Calculated properties

BaCaCdSb2(100) [Cmc21, orthorhombic], 4.7 Å thick layer by r2SCAN => surface energy 0.70 J/m2
Cr [Pm-3n], Zr substituting for Cr (12-fold site), 1 in 32 by HSE06 => substitution energy 2.59 eV
Hf2ZnC [R-3m], (11-20) surface, 4.9 Å film by LDA => density of states within about 0.2 eV of the Fermi level 0.955 states/eV per atom
LaRh6Si3Sb [P-6m2], Pb substituting for Si, 1 in 9 by r2SCAN+SOC (remark: doubtful: it includes the strain energy of another functional's geometry) => substitution energy 1.96 eV
delafossite YbAgO2 by r2SCAN => lattice constant a 3.435 Å, lattice constant c 18.58 Å; vs lab value: a = 3.44, c = 18.587 Å (powder XRD)
Au8Cu4Bi [C2/m, monoclinic], Au-site Cd (14-fold site), 1 in every 16 substituted by OFR2 (remark: doubtful: it includes the strain energy of another functional's geometry) => substitution energy -0.41 eV
Sc3NbO [Pm-3m, cubic], neutral O vacancy, supercell of 40 atoms by r2SCAN-L => density of states within about 0.4 eV of the Fermi level 1.084 states/eV per atom
TlSe-type InGaTe2 [I4/mcm, tetragonal], Ga-site C, 1 in every 8 substituted by r2SCAN => substitution energy 4.75 eV
SrPtAgGa2 [P4/nmm, tetragonal] by HSE12s => calculated band gap 0.00 eV
Mg2CdHf3N6 [P31m, trigonal] by AK13 => hole mass (harmonic mean over directions) 0.602 m_e
SrNi2Al9 [P6/mmm], Cu substituting for Ni, 1 in 12 by HSE06 => density of states within about 0.4 eV of the Fermi level 0.298 states/eV per atom
Zr2WMoC4 [P2/m, monoclinic] by SOGGA => density of states within about 0.4 eV of the Fermi level 0.315 states/eV per atom